First-principles data

We ran DFT (PBEsol) on a silicon-for-gallium substitution (site 3 of 3) in Ga₇P₆As (space group R3) (substitution level 1/14) and found that its substitution energy is 1.3 eV. We ran HSE06 hybrid DFT on a gallium-for-boron substitution in thallium(I) orthoborate (space group P6₃/m) (substitution level 1/4) and found that its calculated widest gap near the Fermi level is 1.736 eV and its calculated gap between filled and empty levels is 1.736 eV. We ran SevenNet-0 (machine-learned potential) on a nitrogen-for-oxygen substitution (site 1 of 2) in strontium zinc oxide (space group Pna2₁) (substitution level 1/16) (remark: doubtful: it relaxed to a cell whose proportions differ from the given one's by over 8%) and found that its substitution energy is 4.7 eV. We ran r2SCAN meta-GGA on Mg₆RhIn₂ (space group P31m) and found that its lattice constant a is 8.111 Å and its lattice constant c is 3.267 Å. When the (010) surface plane of Rb₂AgCl₇ (space group C2/m) (thickness t = 13.7 Å) is calculated with HSE06 hybrid DFT, the calculated band gap is 1.7 eV. When the (100) surface plane of GeSc₂Te₄ (space group I4̄m2) (thickness t = 5.8 Å) is calculated with HSE06 hybrid DFT, the calculated smallest direct gap is 1.856 eV. When a neutral vacant aluminum site in AgAl (space group P3̄) (36-atom supercell) is calculated with r2SCAN meta-GGA, the mean outward shift of the defect site's first shell of neighbours is -0.051 Å and the largest shift of a host atom is 0.156 Å. We ran PET-OMat-S (machine-learned potential) on a carbon-for-nitrogen substitution (site 1 of 3) in Y₂Sc₃InN₆ (space group C2) (substitution level 1/18) and found that its substitution energy is 3.5 eV. In the lab, GeO2 (P42/mnm) shows a band gap of 4.68 eV (rutile, 10 K, optical absorption). We ran rev-vdW-DF2 on rutile GeO2 (space group P42/mnm) and found that its calculated widest gap near the Fermi level is 1.938 eV and its calculated gap between filled and empty levels is 1.938 eV. We ran r2SCAN+rVV10 on a neutral vacant tantalum site (site 1 of 3) in TiTa₃Nb₂C₃ (space group P3m1) (36-site supercell, all Δμ = 0 relative to the elemental phases) (remark: doubtful: it includes the strain energy of another functional's geometry) and found that its formation energy is 6.2 eV. We ran r2SCAN-L on a niobium-for-tantalum substitution in TaCo₂Cu (space group Fm3̄m) (substitution level 1/8) (remark: doubtful: it includes the strain energy of another functional's geometry) and found that its substitution energy is 0.2 eV. We ran r2SCAN meta-GGA on a cadmium-for-aluminum substitution (next to 8 Al and 4 Ti) in TiTaAl₄ (space group I4̄m2) (substitution level 1/16) and found that its lattice constant a is 3.968 Å, its lattice constant c is 24.41 Å, its mean distance from the doped site to its 12 nearest neighbours is 2.844 Å and its change in volume per atom is 1.371 %. When neutral antisite tellurium on the germanium sublattice in Ag₂GeTe₃ (space group Cm) (30-site supercell, all Δμ = 0 relative to the elemental phases) is calculated with SevenNet-0 (machine-learned potential), the formation energy is 0.5 eV. We ran HSE06 hybrid DFT on the (0001) surface plane of BaMo₃Se₃ (space group P6₃/m) (thickness t = 11.2 Å) and found that its density of states within about 0.2 eV of the Fermi level is 0.299 states/eV per atom. When the (112̄0) surface plane of MgCd₃S₂Se₂ (space group R3m) (thickness t = 6.3 Å) is calculated with r2SCAN+D3(BJ)-ATM (remark: doubtful: it includes the strain energy of another functional's geometry), the surface energy is 0.6 J/m². We ran HSE06 hybrid DFT on PtPd₁₂Sn₃ (space group P4/mmm) and found that its calculated gap between filled and empty levels is 0.000 eV. We ran r2SCAN meta-GGA on Al substituting for Ga (next to 1 As and 3 Sb) in InGa3As3Sb (space group P3m1) (1 in 12) and found that its lattice constant a is 4.162 Å, its lattice constant c is 13.75 Å, its mean distance from the doped site to its 4 nearest neighbours is 2.566 Å and its change in volume per atom is 0.131 %. We ran DFT (PBEsol) on neutral antisite niobium on the cobalt sublattice in Heusler NbCo₂Al (32-atom supercell) and found that its density of states within about 0.4 eV of the Fermi level is 0.646 states/eV per atom, its net spin moment of the cell is 11.69 μB and its largest spin moment on one atom is 0.935 μB. When Mg₂ZrTi (space group P4mm) is calculated with DFT (PBEsol), the bulk modulus is 61 GPa. We ran r2SCAN meta-GGA on a neutral In vacancy (site 1 of 3) in In3Ga4AlN8 (space group P3m1) (48-atom cell) and found that its mean outward shift of the defect site's first shell of neighbours is 0.072 Å and its largest shift of a host atom is 0.119 Å. We ran DFT (PBEsol) on the (0001) surface of Ba3IrC3N3 (space group P63/m) (11.4 Å film) and found that its electron affinity is 1.9 eV. When the (112̄0) surface plane of CdHgTe₂ (space group P3m1) (thickness t = 4.6 Å) is calculated with PET-OMat-S (machine-learned potential), the surface energy is 0.1 J/m². We ran PET-MAD-S 1.6 (machine-learned potential) on Hf2Zr2GaSi (space group C2) and found that its shear modulus (Hill average) is 69.46 GPa, its Young's modulus (Hill average) is 170.6 GPa, its highest zone-centre vibration of the computed cell is 301.7 cm⁻¹, its energy of mixing from Zr4GaSi and Hf4GaSi in the I422 structure is 2.963 meV/atom, its Poisson's ratio (Hill average) is 0.228 and its longitudinal speed of sound in a polycrystal is 4.676 km/s. We ran BEEF-vdW on the (100) surface of Fe2TlS2 (space group I4/mmm) (5.4 Å film) (remark: doubtful) and found that its calculated band gap is 0.0 eV. When Al₄PAsSb₂ (space group Cm) is calculated with HSE06 hybrid DFT, the calculated band gap is 1.5 eV. When the (100) surface plane of CaScPt₂Al (space group I4̄m2) (thickness t = 10.4 Å) is calculated with rev-vdW-DF2, the work function is 3.5 eV. When the (001) surface plane of CsAuTe₂Se (space group C2/c) (thickness t = 11.4 Å) is calculated with r2SCAN meta-GGA, the surface energy is 0.1 J/m². When SrCa₂Te₃ (space group Immm) is calculated with DFT (PBEsol), the transverse speed of sound in a polycrystal is 2.265 km/s and the elastic Debye temperature is 233.6 K. When the (101̄0) surface plane of TaW₆ (space group R3̄) (thickness t = 3.4 Å) is calculated with DFT (PBEsol), the surface energy is 3.7 J/m². When BeTl₂GeTe₄ (space group I4̄2m) is calculated with DFT (PBEsol), the lowest optical phonon at the zone centre (negative if imaginary) is 21.63 cm⁻¹. When CoAlGe (space group P4/nmm) is calculated with PET-OMat-S (machine-learned potential), the bulk modulus is 120 GPa. We ran r2SCAN meta-GGA on a neutral Zr vacancy in vacancy-ordered double perovskite Rb2ZrCl6 (space group Fm-3m) (36-atom cell) and found that its mean outward shift of the defect site's first shell of neighbours is -0.091 Å and its largest shift of a host atom is 0.108 Å.